Simulation summary

Calculations on ordered Ti$_{0.5}$Zr$_{0.5}$Si (space group C2/m, no. 12) with PET-MAD-S 1.6 (machine-learned potential) (remark: without LO-TO splitting) yield a highest Γ-point phonon frequency of 354 cm-1. With SevenNet-l3i5 (machine-learned potential), we obtain for Sn$_{2}$CaO$_{5}$ (space group C2/c, no. 15) (remark: without LO-TO splitting) a highest Γ-point phonon frequency of 735 cm-1. Calculations on Zn2Al (space group Cmmm) with DFT (PBEsol) (remark: without LO-TO splitting) yield a highest Γ-point phonon frequency of 262 cm-1. Experiment gives Si0.5Ge0.5 (diamond-type random alloy, Fd-3m) a highest zone-centre phonon of 490 cm⁻¹ (film, 300 K, Raman scattering). With DFT (PBEsol), we obtain for ordered Si$_{0.5}$Ge$_{0.5}$ (space group P3m1, no. 156) (+4.5% equibiaxial strain in (0001), other strain components zero) (remark: without LO-TO splitting) a highest Γ-point phonon frequency of 377 cm-1. With HSE06 hybrid DFT, we obtain for Al$_{3}$GaAs$_{3}$Sb (space group P3m1, no. 156) (biaxially strained by -2.4% in the (0001) plane) (remark: without LO-TO splitting) a highest Γ-point phonon frequency of 393 cm-1. Calculations on WMnIrRh (space group I-4m2) with PET-OMat-S (machine-learned potential) (remark: not the ground state; without LO-TO splitting) yield a highest Γ-point phonon frequency of 227 cm-1. As measured, unstrained ZnS (F-43m) has a highest zone-centre phonon of 276.9 cm⁻¹ (inelastic neutron scattering at room temperature). With DFT (PBEsol), we obtain for ZnS (space group R3m, no. 160) (biaxially strained by +4.5% in the (0001) plane) (remark: without LO-TO splitting) a highest Γ-point phonon frequency of 325 cm-1. With DFT (PBEsol), we obtain for RaLi$_{4}$Sb$_{2}$ (space group R$\bar{3}$m, no. 166) (biaxially strained by +1% in the (0001) plane) (remark: without LO-TO splitting) a highest Γ-point phonon frequency of 351 cm-1. Calculations on RhRuBaP$_{2}$ (space group I$\bar{4}$m2, no. 119) with DFT (PBEsol) (remark: without LO-TO splitting) yield a highest Γ-point phonon frequency of 401 cm-1. With DFT (PBEsol), we obtain for Mn5S4Se (space group Cm) (on the lattice of Cd5S4Se) (remark: without LO-TO splitting) a highest Γ-point phonon frequency of 250 cm-1. With DFT (PBEsol), we obtain for ZrHfN (space group Cmmm, no. 65) (remark: without LO-TO splitting) a highest Γ-point phonon frequency of 567 cm-1. Calculations on PbBrI (space group R$\bar{3}$m, no. 166) (at 1 GPa) with HSE06+D3 (remark: without LO-TO splitting) yield a highest Γ-point phonon frequency of 138 cm-1. With PET-OMAD-S+D3(BJ) (machine-learned potential), we obtain for HgCd4SeTe4 (space group R3m) (remark: without LO-TO splitting) a highest Γ-point phonon frequency of 190 cm-1. With DFT (PBEsol), we obtain for SnSi$_{5}$ (space group I$\bar{4}$m2, no. 119) (remark: without LO-TO splitting) a highest Γ-point phonon frequency of 475 cm-1. With r2SCAN meta-GGA, we obtain for ordered Mg$_{0.8}$Zn$_{0.2}$O (space group R3m, no. 160) (remark: without LO-TO splitting) a highest Γ-point phonon frequency of 680 cm-1. Calculations on V$_{2}$SrO$_{6}$ (space group C2/m, no. 12) with CHGNet 0.3.0 (machine-learned potential) (remark: without LO-TO splitting) yield a highest Γ-point phonon frequency of 915 cm-1. Calculations on Ga$_{3}$CuP$_{2}$Te$_{2}$ (space group P$\bar{4}$m2, no. 115) (at the lattice parameters of CuIn$_{3}$P$_{2}$Te$_{2}$) with PET-MAD-S 1.6 (machine-learned potential) (remark: without LO-TO splitting) yield a highest Γ-point phonon frequency of 299 cm-1. Experimentally, ZnO (P63mc) has a highest zone-centre phonon of 552 cm⁻¹ (the silent B1 mode, at 10 K, by inelastic neutron scattering, on a single crystal). Calculations on ZnO (-3% equibiaxial strain in (10$\bar{1}$0), other strain components zero) with PET-OMAD-S (machine-learned potential) (remark: without LO-TO splitting) yield a highest Γ-point phonon frequency of 565 cm-1. With PET-OMAD-S (machine-learned potential), we obtain for Ga$_{5}$N$_{2}$As$_{3}$ (space group Imm2, no. 44) (remark: without LO-TO splitting) a highest Γ-point phonon frequency of 536 cm-1. Calculations on Y2ZrScP2 (space group Immm) (-0.8% biaxial strain in the (001) plane) with r2SCAN meta-GGA (remark: without LO-TO splitting) yield a highest Γ-point phonon frequency of 270 cm-1. With PET-MAD-S 1.6 (machine-learned potential), we obtain for Cr3Si-type SnMo$_{3}$ (biaxially strained by +0.8% in the (110) plane) (remark: without LO-TO splitting) a highest Γ-point phonon frequency of 232 cm-1. Calculations on Al$_{4}$Cu (space group R$\bar{3}$m, no. 166) with HSE06 hybrid DFT (remark: without LO-TO splitting) yield a highest Γ-point phonon frequency of 321 cm-1. Calculations on Cd$_{4}$BeSe$_{5}$ (space group I$\bar{4}$, no. 82) with MACE-MPA-0 (machine-learned potential) (remark: without LO-TO splitting) yield a highest Γ-point phonon frequency of 420 cm-1. Calculations on CuScCl4 (space group I-4) with PET-OMAD-S (machine-learned potential) (remark: without LO-TO splitting) yield a highest Γ-point phonon frequency of 369 cm-1. With r2SCAN+D3(BJ), we obtain for PSF$_{3}$ (space group Pmn2$_{1}$, no. 31) (at 1 GPa) (remark: without LO-TO splitting) a highest Γ-point phonon frequency of 955 cm-1. With rVV10, we obtain for ZrOHI (space group R$\bar{3}$m, no. 166) (remark: without LO-TO splitting) a highest Γ-point phonon frequency of 1192 cm-1. Experimentally, BaSi2 (orthorhombic, Pnma) has a highest zone-centre phonon of 486 cm⁻¹ (film, Raman microscopy). With r2SCAN meta-GGA, we obtain for BaSi2 (space group P4332) (-2.4% biaxial strain in the (001) plane) (remark: without LO-TO splitting) a highest Γ-point phonon frequency of 374 cm-1. Calculations on ordered Mg$_{0.5}$Zn$_{0.5}$S (space group I$\bar{4}$2d, no. 122) (+2% [110] uniaxial strain) with HISS (remark: without LO-TO splitting) yield a highest Γ-point phonon frequency of 353 cm-1. Calculations on ZnPtTi$_{4}$ (space group Cmmm, no. 65) (at the lattice parameters of Hf$_{4}$PtZn) with DFT (PBEsol) (remark: without LO-TO splitting) yield a highest Γ-point phonon frequency of 211 cm-1. With r2SCAN meta-GGA, we obtain for SbAlB$_{2}$P$_{4}$ (space group Pm, no. 6) (remark: without LO-TO splitting) a highest Γ-point phonon frequency of 683 cm-1. Calculations on SrScAgS3 (space group Cmcm) with MACE-MPA-0+D3(BJ) (machine-learned potential) (remark: without LO-TO splitting) yield a highest Γ-point phonon frequency of 327 cm-1. With DFT (PBEsol), we obtain for Pt$_{2}$Nb (space group Immm, no. 71) (biaxially strained by -1.6% in the (001) plane) (remark: without LO-TO splitting) a highest Γ-point phonon frequency of 214 cm-1.